Simulation summary

At the MACE-MPA-0+D3(BJ) (machine-learned potential) level, Ba2TiPbO6 (Amm2) shows a volume of 14.8 Å³/atom. At the PET-MAD-S 1.6 (machine-learned potential) level, Sr2NF (strontium nitride fluoride) (No. 166) shows a volume of 19.1 Å³/atom. According to DFT-r2SCAN, NbTiN2 (No. 10) has a volume of 10.1 Å³/atom. According to PET-OMat-S (machine-learned potential), Al2GaBN4 (No. 6) has a volume of 9.7 Å³/atom. According to HSE06@PBE, w-boron nitride (biaxial ε_∥ = +0.75%, (0001) plane) has a calculated smallest direct gap of 9.786 eV. Experimentally, BN (hexagonal layered, P63/mmc) has a smallest direct gap of 6.36 eV (film, 300 K, photocurrent excitation spectroscopy). According to DFT (LDA), AuSbPBr (No. 156) has a density of states within about 0.2 eV of the Fermi level of 0.383 states/eV per atom. At the MACE-MPA-0 (machine-learned potential) level, EuAu2Sn (Fm-3m) (+1.2% biaxial strain in the (110) plane) shows a volume of 23.6 Å³/atom. At the DFT-PBEsol level, HfZrN2 (P-6m2) (-2% uniaxial strain along [0001]) shows a calculated band gap of 0.00 eV.